First-principles data

Ag3Ga2Te5 (C2) by DFT-r2SCAN → shear modulus G 12 GPa, Young's modulus 34 GPa
ZnGa2GeP4 (I-42m) by DFT-r2SCAN → shear modulus G 57 GPa, Young's modulus 139 GPa
CuTe (cupric telluride) (F-43m) by DFT-r2SCAN → shear modulus G 8 GPa, Young's modulus 23 GPa
Zn2InGaAl2Sn2N8 (Pc) by r2SCAN+rVV10 → shear modulus G 85 GPa, Young's modulus 219 GPa
BiRh3Te2 (Cmcm) by r2SCAN+rVV10 → shear modulus G 44 GPa, Young's modulus 118 GPa
Ti2IrO6 (Pmma) by DFT-r2SCAN → shear modulus G 107 GPa, Young's modulus 281 GPa
Na3GeTe3 (P21/c) by r2SCAN+rVV10 → shear modulus G 10 GPa, Young's modulus 26 GPa
Cd2Cr3IrS8 (P4_332) by DFT-r2SCAN → shear modulus G 35 GPa, Young's modulus 93 GPa
Ni4Ga3Si (R3) by DFT-r2SCAN → shear modulus G 81 GPa, Young's modulus 211 GPa
ZnZr8N4 (I4/m) by DFT-r2SCAN → shear modulus G 70 GPa, Young's modulus 182 GPa
MoSi2-type Au2Al (I4/mmm) by DFT-r2SCAN → shear modulus G 30 GPa, Young's modulus 85 GPa
Ir2GeSb (P21/m) by DFT-r2SCAN → shear modulus G 75 GPa, Young's modulus 198 GPa
V3Ni9Cu3Zn (P21/m) by DFT-r2SCAN → shear modulus G 87 GPa, Young's modulus 229 GPa
Ni12Sb3As2 (P2/m) by r2SCAN+rVV10 → shear modulus G 42 GPa, Young's modulus 118 GPa
La2LuZr4S10 (Cmcm) by DFT-r2SCAN → shear modulus G 43 GPa, Young's modulus 112 GPa
A15 W3Si (Pm-3n) by DFT-r2SCAN → shear modulus G 154 GPa, Young's modulus 394 GPa
ordered CdSe0.25S0.75 (I4/mmm) by DFT-r2SCAN → shear modulus G 37 GPa, Young's modulus 97 GPa
CuO (copper monoxide) (P4_2/m) by r2SCAN+U → shear modulus G 45 GPa, Young's modulus 125 GPa; vs experiment: CuO (C2/c): shear modulus = 47 GPa (polycrystal, measured elastic data extrapolated to full density), Young's modulus = 125 GPa (polycrystal, measured elastic data extrapolated to full density)
YWB4 (Pbam) by r2SCAN+rVV10 → shear modulus G 209 GPa, Young's modulus 482 GPa
Mg4GeS2 (Fd-3m) by DFT-r2SCAN → shear modulus G 17 GPa, Young's modulus 45 GPa
Cr2Mn2SiB4 (Immm) by DFT-r2SCAN → shear modulus G 173 GPa, Young's modulus 426 GPa
Y9Co8Ga2Al5 (Pm) by DFT-r2SCAN → shear modulus G 40 GPa, Young's modulus 101 GPa
Ca8Ni15SiO24(O2)7(OH) (Pm) by r2SCAN+U → shear modulus G 33 GPa, Young's modulus 87 GPa
NaLi17O9 (Imm2) by DFT-r2SCAN → shear modulus G 58 GPa, Young's modulus 140 GPa